Simulation summary

According to B1WC, 2H delafossite AlCuO₂ has a theoretical largest gap near EF of 3.424 eV and a theoretical electronic gap between occupied and empty levels of 3.424 eV.
At the HISS+SOC level, a neutral O interstitial in In5As2Sb3 (space group Cm) (30-atom cell) shows a theoretical largest gap near EF of 0.276 eV and a theoretical electronic gap between occupied and empty levels of 0.276 eV. In the lab, undoped InAs0.4Sb0.6 (alloy, F-43m) shows an optical gap of 0.1 eV (298 K, approximate composition of gap minimum; may be raised by Moss-Burstein shift, optical absorption).
According to DD-PBE0, Pd substituting for Li in RbLiMoO4 (space group Cc) (1 in 4) (remark: doubtful) has a theoretical largest gap near EF of 5.218 eV.
At the HSE06 level, Cd4SSe3 (space group Pmm2) shows a theoretical largest gap near EF of 1.576 eV and a theoretical electronic gap between occupied and empty levels of 1.576 eV.
At the HSE06 level, substitutional I on the S site (next to 2 Sn and 1 Zr) in S₄Se₄Sn₃Zr (space group C2/m) (site fraction 1/8) shows a theoretical largest gap near EF of 0.738 eV and a theoretical electronic gap between occupied and empty levels of 0.000 eV.
At the r2SCAN level, a neutral Ga-on-Al antisite in AlBaGaS₄ (space group P4/nbm) (calculated in a cell of 28 atoms) shows a theoretical largest gap near EF of 3.168 eV and a theoretical electronic gap between occupied and empty levels of 3.168 eV.
At the DD-RSH-CAM level, substitutional Cd on the Lu site in fergusonite LuNbO₄ (space group C2/c) (site fraction 1/4) shows a theoretical largest gap near EF of 4.418 eV, a theoretical electronic gap between occupied and empty levels of 1.366 eV, a total spin magnetic moment of the cell of 1 Bohr magnetons and a maximum site-projected spin moment of 0.439 Bohr magnetons.
According to HSE06, a neutral Sb-on-Br antisite in CsSrSbBr6 (space group P312) (27-atom cell) has a theoretical largest gap near EF of 2.074 eV, a theoretical electronic gap between occupied and empty levels of 2.074 eV, a total spin magnetic moment of the cell of 2 Bohr magnetons and a maximum site-projected spin moment of 1.137 Bohr magnetons.
According to LDA, a neutral vacant Y site in AgS₂Y (space group Pnma) (calculated in a cell of 32 atoms) has a theoretical largest gap near EF of 1.503 eV and a theoretical electronic gap between occupied and empty levels of 0.000 eV.
According to HSE06, substitutional Mo on the W site in Mg₃O₆W (space group P2₁/c) (site fraction 1/4) has a theoretical largest gap near EF of 4.068 eV and a theoretical electronic gap between occupied and empty levels of 4.068 eV.
At the EV93 level, a neutral native Ag interstitial in AgF₆Fr₂Ga (space group Fm3̄m) (calculated in a cell of 30 atoms) shows a theoretical largest gap near EF of 2.454 eV and a theoretical electronic gap between occupied and empty levels of 0.000 eV.
At the MVS level, Re substituting for Se in β-InSe (space group P63/mmc) (6.25% Re) shows a theoretical largest gap near EF of 0.906 eV and a theoretical electronic gap between occupied and empty levels of 0.906 eV. Measurements on InSe (P63/mmc) find a band gap of 1.34 eV (as the energy of the lowest free exciton, at 17 K, by optical absorption, on a single crystal).
At the HSE06 level, a neutral Hg-on-Si antisite in Cu₂HgSe₂SiTe₂ (space group Fmm2) (calculated in a cell of 32 atoms) shows a theoretical largest gap near EF of 0.350 eV and a theoretical electronic gap between occupied and empty levels of 0.000 eV.
According to LC-ωPBE+SOC, a neutral As-on-In antisite (site 2 of 2) in AsGaInSb (space group P1) (calculated in a cell of 32 atoms) (remark: doubtful: the result may have an error that comes from the set-up or the analysis) has a theoretical largest gap near EF of 3.619 eV and a theoretical electronic gap between occupied and empty levels of 3.619 eV.
At the HSE06 level, substitutional W on the Mo site (site 1 of 2) in CaMo₂O₈Sr (space group I4̄m2) (site fraction 1/8) shows a theoretical largest gap near EF of 5.554 eV and a theoretical electronic gap between occupied and empty levels of 5.554 eV.
At the HSE06+D3(BJ) level, substitutional Al on the Sn site (site 1 of 2) in Se₁₀Sn₂TiZr₂ (space group P3m1) (site fraction 1/6) shows a theoretical largest gap near EF of 0.394 eV and a theoretical electronic gap between occupied and empty levels of 0.000 eV.
At the HSE06 level, a 2D sheet of Bi₂BrClO₂ (with -2% equibiaxial strain applied in the sheet plane) shows a theoretical largest gap near EF of 3.688 eV and a theoretical electronic gap between occupied and empty levels of 3.688 eV.
At the optB88-vdW level, a neutral vacant Ga site (next to 1 In and 3 Se) in Ga₂InSe₂Te (space group P3m1) (calculated in a cell of 48 atoms) (remark: doubtful: the moment doesn't fit the electron count, so bands are partly filled on this k-mesh) shows a theoretical largest gap near EF of 0.234 eV and a theoretical electronic gap between occupied and empty levels of 0.000 eV.
At the PBEsol+D3(BJ) level, a neutral vacant Sn site in MgO₄SnZn₂ (space group Pmm2) (calculated in a cell of 32 atoms) shows a theoretical largest gap near EF of 1.029 eV and a theoretical electronic gap between occupied and empty levels of 0.000 eV.
At the HSE06 level, a neutral vacant F site in BrF₄K (space group I4/mcm) (calculated in a cell of 24 atoms) (remark: doubtful) shows a theoretical largest gap near EF of 2.738 eV.
According to PBEsol, substitutional Se on the As site (site 3 of 3) in Al₅As₄GaSb₂ (space group P2) (12.5% Se-doped) has a theoretical largest gap near EF of 0.644 eV and a theoretical electronic gap between occupied and empty levels of 0.000 eV.
According to HSE06, substitutional Ga on the In site in CuInO₄Ra₂ (space group P4/mmm) (site fraction 1/4) has a theoretical largest gap near EF of 2.683 eV and a theoretical electronic gap between occupied and empty levels of 2.683 eV.
According to HSE03, substitutional Al on the Ta site in rhombohedral Ba₂BiO₆Ta (site fraction 1/4) has a theoretical largest gap near EF of 1.641 eV and a theoretical electronic gap between occupied and empty levels of 0.825 eV. In the lab, Ba2BiO6Ta (R-3) shows a band gap of 3.2 eV (film, 40 nm, optical absorption).
According to HSE06, La₄O₁₂Ti₃ (space group R3̄) has a theoretical largest gap near EF of 4.574 eV and a theoretical electronic gap between occupied and empty levels of 4.574 eV. Experimentally, it has a band gap of 3.95 eV (powder, diffuse reflectance onset).